{"compound": "NaBaP", "space_group": "P6̄2m, No. 189", "method": "DFT-LDA", "calculated smallest direct gap [eV]": 0.670}
{"compound": "MgGa2Se4", "space_group": "R-3m", "method": "r²SCAN+rVV10", "calculated smallest direct gap [eV]": 0.776, "measured": "band gap 2.2 eV (290 K, optical absorption)"}
{"compound": "LiZrRuBi", "space_group": "F-43m", "method": "r2SCAN meta-GGA", "calculated smallest direct gap [eV]": 1.281}
{"compound": "In₄GaP₃As₂", "space_group": "R3m, No. 160", "system": "+3% axial strain in the [112̄0] direction", "method": "N12", "remark": "doubtful: the gap is so narrow that the bands may be crossed or inverted", "calculated smallest direct gap [eV]": 0.099}
{"compound": "HfZrPtS6", "space_group": "P3m1", "system": "+2.25% biaxial strain in the (0001) plane, other dimensions held", "method": "M08-SO", "calculated smallest direct gap [eV]": 4.198}
{"compound": "rutile germanium oxide", "space_group": "P4₂/mnm, No. 136", "system": "[001]–[110] shear strain: +4.5%", "method": "HSE12s", "calculated smallest direct gap [eV]": 4.640, "energy relative to the unstrained cell [meV/atom]": 9.803, "shear stress [GPa]": 7.688, "measured": "unstrained GeO2 (rutile, P42/mnm): band gap 4.68 eV"}
{"compound": "LiIrSe2", "space_group": "R-3m", "system": "-3% biaxial strain in the (11-20) plane", "method": "WC", "calculated smallest direct gap [eV]": 0.684}
{"compound": "B₅N₄P", "space_group": "I4̄, No. 82", "method": "r2SCAN meta-GGA", "calculated smallest direct gap [eV]": 4.141}
{"compound": "BeZnTe₂", "space_group": "R3m, No. 160", "system": "(0001) in-plane biaxial strain of +2.4%", "method": "r²SCAN0", "calculated smallest direct gap [eV]": 3.670}
{"compound": "SrZnCdF₆", "space_group": "P312, No. 149", "method": "MN15", "calculated smallest direct gap [eV]": 8.523}
{"compound": "beta-cristobalite silicon(IV) oxide", "space_group": "I4̄2d, No. 122", "system": "+2% axial strain in the [100] direction", "method": "r2SCAN meta-GGA", "calculated smallest direct gap [eV]": 6.426, "measured": "unstrained SiO2 (P42/mnm): optical gap 8.75 eV (single crystal, 290 K, optical absorption threshold)"}
{"compound": "Lu₄N₂S₂Se", "space_group": "C2/m, No. 12", "method": "HSE06 hybrid DFT", "calculated smallest direct gap [eV]": 2.459}
{"compound": "gallium orthotantalate", "space_group": "F4̄3m, No. 216", "method": "GGA-PBEsol", "calculated smallest direct gap [eV]": 4.893}
{"compound": "AlB₂PAs₂", "space_group": "Imm2, No. 44", "system": "+3.6% axial strain in the [010] direction", "method": "r2SCAN meta-GGA", "calculated smallest direct gap [eV]": 1.357}
{"compound": "ZrAs2O6F2", "space_group": "P-3m1", "system": "at 4 GPa", "method": "evGW@r²SCAN", "calculated smallest direct gap [eV]": 7.450}
{"compound": "CsSrP", "space_group": "R-3m", "method": "r2SCAN meta-GGA", "calculated smallest direct gap [eV]": 0.717}